Calculated properties

LDA run on In4GaAlN6 (P3m1) finished: lattice parameter a = 3.365 Å, unit-cell parameter c = 16.54 Å
MS2 run on Ga2AlAs3 (Cc) (remark: doubtful: it includes the strain energy of another functional's geometry) finished: formation energy per atom = -0.42 eV per atom
GGA-PBEsol run on hcp cobalt(0001) slab (P63/mmc), d_slab = 14.1 Å (remark: doubtful: it includes the strain energy of another functional's geometry) finished: surface formation energy = 2.53 J/m² [expt.: Co (β (HCP), P63/mmc): mean surface energy = 2.1 J/m²]
HSE06@PBE run on MgZn2O3(001) slab (Immm), d_slab = 18.0 Å finished: calculated electronic band gap = 2.63 eV [expt.: MgZn2O3 (alloy, P63mc): band gap = 3.99 eV (film, optical transmission)]
GGA-PBE run on La2WO6(11-20) slab (R-3), d_slab = 9.6 Å finished: surface formation energy = 0.61 J/m²
PET-MAD-S 1.6 (machine-learned potential) run on InGaN2 (P-4m2) finished: volume = 13.4 Å3/atom
r2SCAN+rVV10 run on antifluorite rubidium selenide(111) slab (Fm-3m), d_slab = 4.6 Å (remark: doubtful: it includes the strain energy of another functional's geometry) finished: surface formation energy = 0.20 J/m²
WC run on α-zirconium(0001) slab, d_slab = 10.2 Å finished: calculated electronic band gap = 0.00 eV [expt.: bulk Zr (hexagonal, P63/mmc): band gap = 0 eV (a metal, no gap)]
GGA-PBEsol run on InGa3P4 (R3m), neutral gallium vacancy (site 3 of 3), 32-atom supercell, elemental reference states finished: energy of formation = 4.15 eV
GGA-PBEsol run on SnSiO4 (Cmmm), chlorine replacing oxygen (3-fold site), sublattice concentration 1/16 finished: lattice parameter a = 6.621 Å, length of lattice vector b = 6.482 Å, unit-cell parameter c = 2.984 Å, mean shortest interatomic distance from the doping site = 2.149 Å, per-atom volume change ΔV/V_0 = 7.413 %
GGA-PBE run on rutile HfO2 (P42/mnm), N substituting for O, 1 in 16 finished: lattice parameter a = 4.897 Å, unit-cell parameter c = 3.243 Å, average distance from the dopant site to its 3 nearest neighbors = 2.155 Å, per-atom volume change ΔV/V_0 = 0.825 %
LAK run on wurtzite AlN (P63mc), neutral Al vacancy, 36-atom cell finished: total spin magnetic moment of the cell = 3 Bohr magnetons, maximum spin magnetic moment on a single atom = 0.478 Bohr magnetons
GGA-PBE run on CrGeTe2(001) slab (Pnnm), d_slab = 8.1 Å finished: N(E) within ~0.2 eV of E_F = 0.272 states/eV per atom, electron spin polarization in an energy window around E_F = 98.87 %, maximum spin magnetic moment on a single atom = 3.591 Bohr magnetons
GGA-PBE run on half-Heusler TiNiSi(110) slab, d_slab = 7.8 Å (remark: doubtful: it includes the strain energy of another functional's geometry) finished: surface formation energy = 2.37 J/m²
GGA-PBE run on HgTiO2Cl2, 2D slab finished: calculated electronic band gap = 1.91 eV
PET-OMAD-S (machine-learned potential) run on Hf4ZrC5(110) slab (C2/m), d_slab = 12.3 Å finished: surface formation energy = 3.68 J/m²
GGA-PBE run on germanium monosulfide, 2D slab finished: electron affinity (EA) = 3.34 eV
GGA-PBEsol run on KLiTe (P4/nmm), sodium replacing potassium, sublattice concentration 1/8 finished: lattice parameter a = 4.737 Å, unit-cell parameter c = 7.641 Å, average distance from the dopant site to its 9 nearest neighbors = 3.422 Å, per-atom volume change ΔV/V_0 = -1.628 %
optB88-vdW run on CdSnSb2 (P3m1), (11-20) surface, 4.6 Å film finished: calculated electronic band gap = 0.88 eV
r²SCAN run on GaAl2AsSb2 (Cm), neutral Sb vacancy, 30-atom cell, from the pure elements finished: energy of formation = 3.52 eV
GGA-PBEsol run on GeAsSe, indium replacing germanium (site 2 of 2) in a sheet, sublattice concentration 1/8 finished: vacuum work function = 5.59 eV
GGA-PBEsol run on Ge4Si3C3 (Cm), Al substituting for Ge (site 3 of 4), 1 in 12 finished: N(E) within ~0.4 eV of E_F = 0.205 states/eV per atom
HSE06@PBE run on MgZn3O4(11-20) slab (P3m1), d_slab = 4.9 Å finished: calculated electronic band gap = 3.65 eV [expt.: Mg0.25Zn0.75O (alloy, wurtzite, P63mc): band gap = 3.8 eV (film, 300 K, optical absorption)]
r²SCAN run on rock salt yttrium arsenide(001) slab (Fm-3m), d_slab = 11.7 Å finished: N(E) within ~0.2 eV of E_F = 0.048 states/eV per atom
HSE06@PBE run on SnHf3O8 (P2) finished: calculated electronic band gap = 5.59 eV
r²SCAN run on IrPtGeSi (Pmn21) finished: volume = 15.3 Å3/atom
MACE-MPA-0 (machine-learned potential) run on L12 PdCu3(111) slab, d_slab = 10.6 Å finished: surface formation energy = 1.28 J/m²
r2SCAN+D3(BJ) run on BiSb5Se3Te6 (Cm), neutral tellurium vacancy (site 5 of 6), 45-atom supercell, elemental reference states finished: energy of formation = 1.70 eV
GW (G0W0@PBE) run on Sn3GeO8 (C2/m) finished: calculated electronic band gap = 2.42 eV
revPBE run on Ta2ZrN3 (P-6m2) finished: N(E) within ~0.4 eV of E_F = 0.369 states/eV per atom
HSE run on Hg2SeTe(11-20) slab (P3m1), d_slab = 4.5 Å finished: calculated direct band gap = 2.232 eV
PET-OMat-S (machine-learned potential) run on Fe5Co2Ni3(110) slab (P2/m), d_slab = 4.3 Å finished: surface formation energy = 2.25 J/m²